DFT results

As measured, HfO2 (P21/c) has a smallest direct gap of 5.61 eV (monoclinic, powder, 300 K, diffuse reflectance). HSE06@PBE predicts that monoclinic HfO2 has a theoretical minimum direct band gap of 5.949 eV.
HSE06 predicts that BaSrIn4O8 (Pm, no. 6) (pressurized to 12 GPa) has a theoretical minimum direct band gap of 4.202 eV.
When NaTaO3 (perovskite, Pnma) is measured, the band gap is 3.96 eV. HSE06@PBE predicts that pyrochlore NaTaO3 has a theoretical minimum direct band gap of 4.623 eV.
vdW-DF3-opt2 predicts that MgZnS2 (P-4m2, no. 115) ((001) biaxial strain, ε = -0.75%) has a theoretical minimum direct band gap of 2.498 eV.
HSE06 gives Li2Pb2Se3 (C2/m, no. 12) a theoretical minimum direct band gap of 1.530 eV.
DD-PBE0 gives Na3AlF6 (I4/mmm, no. 139) (pressurized to 20 GPa) a theoretical minimum direct band gap of 12.25 eV.
HSE06 gives Ba2SeH2 (I4/mmm, no. 139) (ε = +1.6% along [100], all other strain components zero) a theoretical minimum direct band gap of 2.942 eV, a strain energy of 1.380 meV per atom and a uniaxial stress (+ tensile, − compressive) of 1.246 GPa.
r2SCAN50 gives HfZrSeO5 (Pm, no. 6) (uniaxially strained by -1.5% along [010]) a theoretical minimum direct band gap of 4.323 eV.
r2SCAN predicts that CsCoC4O4 (I-4, no. 82) has a theoretical minimum direct band gap of 4.232 eV.
evGW@r2SCAN gives Zn2BiSbO6 (R-3, no. 148) a theoretical minimum direct band gap of 4.365 eV and a median photon energy hν for optical transitions of 9.217 eV.
HSE06 gives Hg4P6N12O (I-43m, no. 217) a theoretical minimum direct band gap of 2.416 eV.
TM gives C6H14N2 (P21/c) (+2.25% biaxial strain in the (001) plane) a theoretical minimum direct band gap of 4.469 eV.